First-principles data

Q: What does PBE give for LaPtSb (P63mc)?
A: The cell volume per atom is 26 Å^3/atom.

Q: What does r2SCAN+rVV10 give for tetragonal CsAuBr3 perovskite (I4/mmm, no. 139)?
A: The cell volume per atom is 33 Å^3/atom.

Experiment gives Na3AlH6 (P21/c) a volume of 10.59 Å³/atom (diffraction).
Task: estimate the PBE result for monoclinic sodium aluminum hexahydride (P2_1/c, no. 14).
Answer: cell volume per atom 11 Å^3/atom

Q: What does r²SCAN give for rhombohedral Si7P3H13 (R3, no. 146)?
A: The cell volume per atom is 23 Å^3/atom.

Measurements on V3O5 (C2/c) find a volume of 10.17 Å³/atom (diffraction).
Q: What does r2SCAN+U give for high-temperature trivanadium pentoxide?
A: The cell volume per atom is 10 Å^3/atom.

Q: What does r2SCAN+rVV10 give for triclinic Hg4O2BrF (P-1, no. 2)?
A: The cell volume per atom is 20 Å^3/atom.

When EuPt4B (P6/mmm) is measured, the volume is 16.94 Å³/atom (293 K, diffraction).
Task: estimate the r²SCAN result for hexagonal EuPt4B (P6/mmm, no. 191).
Answer: cell volume per atom 16 Å^3/atom

Task: estimate the r2SCAN+rVV10 result for tetragonal Tl2BaSnTe4 (I-42m, no. 121).
Answer: cell volume per atom 35 Å^3/atom

Task: estimate the PBE result for ullmannite-type IrSbSe.
Answer: cell volume per atom 20 Å^3/atom

Task: estimate the r2SCAN+U result for rhombohedral bismuth nickel manganese oxide (R-3, no. 148).
Answer: cell volume per atom 12 Å^3/atom

Q: What does r²SCAN give for PdPtCuGa (P4/nmm)?
A: The cell volume per atom is 14 Å^3/atom.

Task: estimate the r²SCAN result for hexagonal Mn3In (P6_3/mmc, no. 194).
Answer: cell volume per atom 17 Å^3/atom

Q: What does r2SCAN+rVV10 give for Ba2NBr (R-3m)?
A: The cell volume per atom is 29 Å^3/atom.

Q: What does r²SCAN give for orthorhombic Ti2WAl (Cmcm, no. 63)?
A: The cell volume per atom is 16 Å^3/atom.

Task: estimate the r2SCAN+rVV10 result for triclinic AgAl3S5 (P1, no. 1).
Answer: cell volume per atom 21 Å^3/atom

Task: estimate the PBE result for tetragonal Ta3Os5 (I4/mmm, no. 139).
Answer: cell volume per atom 16 Å^3/atom

Q: What does r2SCAN+rVV10 give for triclinic Cr2O4(IO3) (P1, no. 1)?
A: The cell volume per atom is 14 Å^3/atom.

Task: estimate the r2SCAN+U result for monoclinic KCrWF7 (Cm, no. 8).
Answer: cell volume per atom 14 Å^3/atom

In the lab, K2MoO4 (C2/m) shows a volume of 18.21 Å³/atom (diffraction).
Q: What does r²SCAN give for monoclinic dipotassium molybdate (C2/m, no. 12)?
A: The cell volume per atom is 18 Å^3/atom.

Q: What does r²SCAN give for Co6Rh (R-3)?
A: The cell volume per atom is 11 Å^3/atom.

Q: What does r²SCAN give for SrNi3P3 (Pm-3n)?
A: The cell volume per atom is 17 Å^3/atom.

Q: What does r2SCAN+rVV10 give for triclinic ZrCCl8 (P-1, no. 2)?
A: The cell volume per atom is 26 Å^3/atom.

Experimentally, Mn5O8 (C2/m) has a volume of 10.42 Å³/atom (diffraction).
Task: estimate the r2SCAN+U result for monoclinic Mn5O8 (C2/m, no. 12).
Answer: cell volume per atom 12 Å^3/atom

Task: estimate the HSE06+D3 result for trigonal GeS2Br6F6 (P-3, no. 147).
Answer: cell volume per atom 23 Å^3/atom